Calculated properties

Within r2SCAN0, α-Li2O is found to have a volume of 7.8 Å³ per atom. When it is measured, the volume is 8.26 Å³/atom (diffraction).

trigonal Te was studied in GGA-PBE, where its volume equals 35.1 Å³ per atom. In the lab, it shows a volume of 33.77 Å³/atom (diffraction).

Within r²SCAN, SmMgIn [P-62m] is found to have a volume of 26.4 Å³ per atom. When it is measured, the volume is 26.23 Å³/atom (diffraction).

Within r2SCAN+rVV10, AgGdCaS3 [No. 12] is found to have a volume of 22.1 Å³ per atom.

Al3CoLi6 [No. 123] was studied in GGA-PBE, where its volume equals 16.2 Å³ per atom.

K2MnBr5 [P4/mmm] was studied in r2SCAN+U, where its volume equals 34.3 Å³ per atom.

Within r²SCAN, RbMnSe2 [I-4m2] is found to have a volume of 28.4 Å³ per atom.

Within r²SCAN, LuAuO2 [R-3m] is found to have a volume of 15.8 Å³ per atom.

Within r2SCAN+U+rVV10, VLiCl3 [No. 162] is found to have a volume of 19.7 Å³ per atom.

maricite-type FeNaPO4 was studied in r2SCAN+U, where its volume equals 11.1 Å³ per atom. Measurements on it find a volume of 11.12 Å³/atom (diffraction).

BiCs2IO6 [No. 225] was studied in r2SCAN+rVV10, where its volume equals 15.9 Å³ per atom.

Th3Ba2RaO9 [No. 164] was studied in HSE, where its volume equals 19.1 Å³ per atom.